1. SnSiO4 in P312, -3% biaxial strain in the (0001) plane: DFT (r2SCAN) unit-cell edge length a 5.140 Å, c 19.43 Å, ρ_calc 3.150 g/cm³, ⟨dNN⟩ 1.754 Å, smallest first-neighbour distance of silicon 1.602 Å, longest Si bond length in the first coordination shell 1.613 Å
2. rhombohedral Cd2Zn5Te7 in R3m: bond-order (force field) frequency of the lowest Γ-point optical mode (negative values denote imaginary frequencies) 23.59 1/cm
3. tetragonal Ni8Zn in I4/mmm: DFT-PBEsol average volume per atom 10.6 Å^3/atom
4. monoclinic Au8Zn2Al in C2/m: DFT-PBEsol frequency of the lowest Γ-point optical mode (negative values denote imaginary frequencies) 24.07 1/cm
5. tetragonal Sc2MnCuC in P4/mmm: DFT (LDA) (remark: not the ground state; doubtful) average volume per atom 14.0 Å^3/atom
6. C4H10Se in P21, at 4 GPa: DFT (LDA) reciprocal of the direction-averaged inverse hole effective mass 3.416 mₑ
7. SnSe in P63mc: DFT-PBEsol ρ_calc 4.989 g/cm³, ⟨dNN⟩ 2.892 Å, unit-cell edge length a 5.018 Å, c 6.033 Å, d_min(Sn–any atom) 2.892 Å [measured: SnSe (orthorhombic, Pnma): density = 6.18 g/cm³]
8. orthorhombic strontium pyrotantalate (Sr2Ta2O7) in Cmc21, +2% (001) biaxial strain: DFT (r2SCAN) unit-cell edge length a 4.044 Å, unit-cell edge length b 27.90 Å, c 5.635 Å, ρ_calc 6.779 g/cm³, ⟨dNN⟩ 2.059 Å, smallest first-neighbour distance of strontium 2.509 Å [measured: Sr2Ta2O7 (Cmc21): a = 3.94, b = 27.15, c = 5.692 Å (diffraction, on the paper's own axes)]
9. hexagonal Hf3Zr3FeSb2 in P-62m: DFT-PBEsol near-Fermi-level density of states (DOS, window half-width ≈ 0.2 eV) 0.997 states/eV per atom
10. Fe5Co2 in C2/m, +3% uniaxial strain along [010], other dimensions held: MACE-MPA-0 (machine-learned potential) strain energy per atom 9.453 meV/atom, uniaxial stress σ (positive in tension) 8.290 GPa
11. Ca2CdTe3 in Immm, on the lattice of Ca2MgTe3: hybrid DFT (HSE06) calculated smallest direct gap 2.100 eV, reciprocal of the direction-averaged inverse hole effective mass 0.371 mₑ
12. URhAl in P-62m, +0.75% uniaxial strain along [0001]: PET-OMat-S (machine-learned potential) average volume per atom 18.7 Å^3/atom [measured: unstrained URhAl (P-62m): volume = 18.79 Å³/atom (diffraction)]
13. Zr4VN5 in R-3m: PET-OMAD-S (machine-learned potential) bulk modulus B0 250 GPa
14. cubic Ba4Pd in Pm-3m: DFT (LDA) average volume per atom 44.1 Å^3/atom
15. A15 V3Pd, sheared by +1.2% between the [110] and [001] axes: BEEF-vdW near-Fermi-level density of states (DOS, window half-width ≈ 0.2 eV) 1.646 states/eV per atom
16. rhombohedral ordered AlP0.4As0.4Sb0.2 in R3m: DFT-PBEsol (remark: doubtful: the gap is so narrow that the bands may be inverted) reciprocal of the direction-averaged inverse hole effective mass 0.279 mₑ
17. orthorhombic Sr2Os4GeP3 in Amm2, using the Sr2Fe4GeP3 cell parameters: vdW-DF-C09 near-Fermi-level density of states (DOS, window half-width ≈ 0.2 eV) 0.431 states/eV per atom
18. Cs2AlF6 in P-3m1, at 15 GPa: DFT-PBEsol elastic constant C33 123.9 GPa, elastic constant C44 37.43 GPa, isotropic Poisson ratio (VRH) 0.386, polycrystalline P-wave velocity 4.870 km s⁻¹, polycrystalline shear wave velocity 2.100 km s⁻¹, elastic-constant Debye temperature TD 300.2 K
19. SrMnSn3 in Pm-3m: DFT (r2SCAN) (remark: not the ground state) formation energy from the elements -0.12 eV atom⁻¹
20. rhombohedral Fe4NiGa2 in R-3m, biaxially strained by +1.5% in the (0001) plane, cell otherwise fixed: DFT-PBEsol (remark: doubtful) strain energy per atom 7.571 meV/atom
21. FePt3 in I4/mmm, +0.75% biaxial strain in the (001) plane: DFT (LDA) near-Fermi-level density of states (DOS, window half-width ≈ 0.2 eV) 1.157 states/eV per atom, ⟨vF⟩ 2.783 10⁵ m/s, electron spin polarization in an energy window around EF -6.20 %, largest local spin magnetic moment μ_spin 2.998 Bohr magnetons, E_MCA (positive: easy axis, negative: easy plane) -0.275 meV/atom, magneto-crystalline anisotropy energy (MAE) per volume (positive values favour an easy axis) -3.127 MJ/m³ [measured: FePt3 (chemically disordered, Fm-3m): magnetic anisotropy constant = 0.006 MJ/m³ (film, uniaxial Ku, disordered by ion irradiation); unstrained FePt3 (Pm-3m): ordered moment = 3.3 μB (for Fe)]
22. monoclinic YCuGeS3 in P21/m: SG4 calculated smallest direct gap 1.244 eV
23. cubic indium monofluoride (InF) in Fm-3m: DFT (r2SCAN) average volume per atom 20.6 Å^3/atom
24. triclinic Ga4Al3As7 in P1: SevenNet-0+D3(BJ) (machine-learned potential) G_VRH 29.81 GPa, VRH-averaged elastic modulus E 78.09 GPa, relative energy vs. the C2 ordering with 62% heteroatomic pairs 0.932 meV/atom, isotropic Poisson ratio (VRH) 0.310, empirically estimated Vickers hardness 4.501 GPa, polycrystalline P-wave velocity 4.854 km s⁻¹